[HSE06] YSn3 in P4/mmm, on the lattice of NpSn3: density of states within about 0.4 eV of the Fermi energy = 0.410 states/eV per atom
[rev-vdW-DF2] CGe5HfSi5 in P3m1, #156: density of states within about 0.4 eV of the Fermi energy = 0.311 states/eV per atom
[r²SCAN-L] L12 Ga3Sc: density of states within about 0.4 eV of the Fermi energy = 0.375 states/eV per atom
[PBEsol] CrVO4-type O4PV in Cmcm, #63, ferromagnetic alignment: density of states within about 0.4 eV of the Fermi energy = 0.455 states/eV per atom, near-EF spin polarization = 99.97 %, maximum site-projected spin moment = 1.869 Bohr magnetons [expt.: O4PV (Cmcm): ordered moment 0.8 μB (for V, 2 K, neutron powder diffraction)]